Within MACE-MPA-0 (machine-learned potential), TaMo2O8 [C2/m] is found to have a volume of 16 A^3/atom. Within DFT-PBEsol, AsCu3Se4 [#31] is found to have a volume of 21 A^3/atom. In2S2ScSi [#15] (2 GPa) was studied in DFT-PBEsol, where its volume equals 21 A^3/atom. Within r2SCAN+D3(BJ), C18H14O2Se2 [#2] (-0.75% (010) biaxial strain) (remark: doubtful) is found to have a me* of 1.12 m0. Co5Cu2Ru [#187] was studied in DFT-PBEsol, where its net magnetic moment μ equals 1.0 Bohr magnetons per atom. Within DFT-PBEsol, Fe3B2 [P4/mbm] (remark: without LO-TO splitting) is found to have a highest Γ-point phonon frequency of 703 cm^-1. Within hybrid DFT (HSE06), Ge4Pb7Sn [#156] is found to have a calculated band gap of 0.0 eV. Within HISS, BeGePSb [#9] is found to have a calculated band gap of 1.1 eV. Within rMS-RPBEl, K2NiF4-type Ca2O4Si (8 GPa) is found to have a me* of 0.62 m0. Al4RhScSn [#123] was studied in PBEsol+DMFT, where its calculated band gap equals 0.0 eV. FeGaTi [#107] was studied in DFT (LDA), where its calculated band gap equals 0.0 eV. Within DFT-PBEsol, Ni7Pt2 [#189] (remark: without LO-TO splitting) is found to have a highest Γ-point phonon frequency of 288 cm^-1. Within PBEsol+DMFT, BiGdPd [#131] (remark: 4f levels left out) is found to have a calculated band gap of 0.0 eV. As measured, BiGdPd (F-43m) has a band gap of 0.07 eV (polycrystal, thermal activation of resistivity above room temperature). AgSbO2 [R-3m] was studied in r2SCAN+D3(BJ), where its volume equals 15 A^3/atom. Au3NbSe3Te [#160] was studied in hybrid DFT (HSE06), where its ΔHf equals -0.4 eV per atom. Within DFT-PBEsol, CsNbO4Rb2 [#121] (strained +3% in shear between [001] and [100]) is found to have a me* of 0.52 m0.